First-principles data

formula & space group & case & experiment & method & result \\
\hline
Al$_2$O$_3$ (aluminum oxide) & R3m & - & Al2O3 (R-3c): volume 8.49 Å³/atom (298 K, diffraction) & rigid-ion Morse (force field) & cell volume per atom 8.8 A^3/atom \\
In$_2$GeHfO$_7$ & Cm & under biaxial strain of +1.5% in the (001) plane & - & MACE-MPA-0 (machine-learned potential) & strain energy 4.008 meV atom⁻¹; average in-plane normal stress (+ tensile, − compressive) 2.896 GPa \\